- ordered Hf0.5Ti0.5O2 in Pm, monoclinic: QSGW calculated lowest direct band-gap energy E_dir 5.014 eV
- Ga2BaSe4 in Cccm, orthorhombic, +1.5% biaxial strain in the (010) plane: HSE06 calculated lowest direct band-gap energy E_dir 3.054 eV
- Cd3Zn3SSe5 in P3m1, trigonal: SCAN calculated lowest direct band-gap energy E_dir 1.030 eV
- CdI2-type nickel dioxide, +1.6% uniaxial strain along [1-100], other dimensions held: PBEsol0 calculated lowest direct band-gap energy E_dir 3.541 eV
- GaAgCl3Br in P1, triclinic: DD-PBE0 calculated lowest direct band-gap energy E_dir 5.932 eV
- C9H9NO2 in P-1, triclinic, +2.4% biaxial strain in the (001) plane: r²SCAN+D3(BJ)-ATM calculated lowest direct band-gap energy E_dir 3.229 eV
- SnHf3Cd4O12 in P-1, triclinic: N12-SX calculated lowest direct band-gap energy E_dir 3.858 eV, optical transition energy (median) 9.864 eV
- C4H20B4Cl2N2O6 in P-1, triclinic, at 3 GPa: r²SCAN+D3(BJ)-ATM+SOC calculated lowest direct band-gap energy E_dir 4.264 eV
- HgK2SiTe4 in I-42m, tetragonal, +1.5% uniaxial strain along [001]: PBE0 calculated lowest direct band-gap energy E_dir 2.364 eV, strain-induced change in total energy 1.010 meV atom⁻¹, uniaxial normal stress (compression negative) 0.766 GPa
- CdRb2Si in Cmcm, orthorhombic: PBE0 calculated lowest direct band-gap energy E_dir 1.441 eV
- H5NCl2 in Imm2, orthorhombic, +3.6% shear strain between [010] and [001]: HSE06+D3 calculated lowest direct band-gap energy E_dir 6.833 eV, strain-induced change in total energy 0.138 meV atom⁻¹, shear stress component 0.087 GPa
- HfZrTi2O8 in P422: WC calculated lowest direct band-gap energy E_dir 2.962 eV
- anti-Ruddlesden–Popper Ca4As2O, -0.75% biaxial strain in the (100) plane: HSE06 calculated lowest direct band-gap energy E_dir 2.204 eV, strain-induced change in total energy 1.289 meV atom⁻¹, mean in-plane normal stress in the tension-positive convention -1.127 GPa
- C3H5N5 in P2_1/c, monoclinic: PBEsol+D3(BJ) calculated lowest direct band-gap energy E_dir 3.614 eV
- Al6Se5S in P3m1, trigonal: rev-vdW-DF2 calculated lowest direct band-gap energy E_dir 1.953 eV
- Sn2GeSeTe2 in P3m1, trigonal: HSE06 calculated lowest direct band-gap energy E_dir 0.591 eV
- AlIn5As4Sb2 in Pmm2, orthorhombic: TM (remark: doubtful: the gap is so narrow that the bands may be crossed or inverted) calculated lowest direct band-gap energy E_dir 0.075 eV
- NaTaO3 (sodium tantalum oxide) in Pnma, orthorhombic, at 3 GPa: PBEsol0 calculated lowest direct band-gap energy E_dir 4.542 eV; vs experiment: NaTaO3 (perovskite, Pnma) at ambient pressure: band gap 4.0 eV (approximate)
- IrLiSi2O6 in R3, rhombohedral: SOGGA calculated lowest direct band-gap energy E_dir 2.690 eV
- Mg6Hg2S7Se in P3m1, trigonal, on the lattice of Hg2Cd6S7Se: HSE06 calculated lowest direct band-gap energy E_dir 1.929 eV
- chalcopyrite zinc silicon arsenide, +2.4% uniaxial strain along [001]: HSE06 calculated lowest direct band-gap energy E_dir 2.033 eV, directionally averaged hole effective mass (harmonic mean) 0.193 m_0, strain-induced change in total energy 3.159 meV atom⁻¹, uniaxial normal stress (compression negative) 2.073 GPa; vs experiment: unstrained ZnSiAs2 (chalcopyrite, I-42d): smallest direct gap 2.13 eV (300 K, A transition, pseudodirect material)
- AlBN2 in P3m1: PBE0 calculated lowest direct band-gap energy E_dir 7.350 eV
- HgCdMg4Se6 in P1, triclinic: GLLB-SC calculated lowest direct band-gap energy E_dir 2.995 eV
- S (sulphur) in Cmme, orthorhombic: r²SCAN+D3(BJ)+SOC calculated lowest direct band-gap energy E_dir 1.257 eV
- HgCsN3O6 in R3, rhombohedral, -3% biaxial strain in the (0001) plane: PBEsol+D3(BJ) calculated lowest direct band-gap energy E_dir 2.129 eV
- C6F4I2 in P2_1/c, monoclinic: rVV10 calculated lowest direct band-gap energy E_dir 2.584 eV
- InSeO3H in P-1, triclinic, on the lattice of InSeO3F: HSE06 calculated lowest direct band-gap energy E_dir 3.855 eV
- WSnO5 in C2, monoclinic: GW (G0W0 from HSE06) calculated lowest direct band-gap energy E_dir 4.579 eV
- BClBrI in P2_1/m, monoclinic, +0.5% biaxial strain in the (010) plane: evGW0@r²SCAN calculated lowest direct band-gap energy E_dir 6.902 eV
- CH3F in P2_1/c, monoclinic, at 4 GPa: DD-RSH-CAM (remark: doubtful: the cells may differ in a second way, such as a distortion that only some of them made, so their differences needn't come from the stated change) calculated lowest direct band-gap energy E_dir 12.89 eV
- ZnMg5Be2S8 in C2, monoclinic: PBEsol calculated lowest direct band-gap energy E_dir 3.281 eV
- In6S7 (hexaindium heptasulfide) in P2_1/m, monoclinic, +1.5% biaxial strain in the (001) plane, other dimensions held: HSE06 calculated lowest direct band-gap energy E_dir 0.993 eV; vs experiment: unstrained In6S7 (P21/m): band gap 0.93 eV (optical band-edge spectroscopy)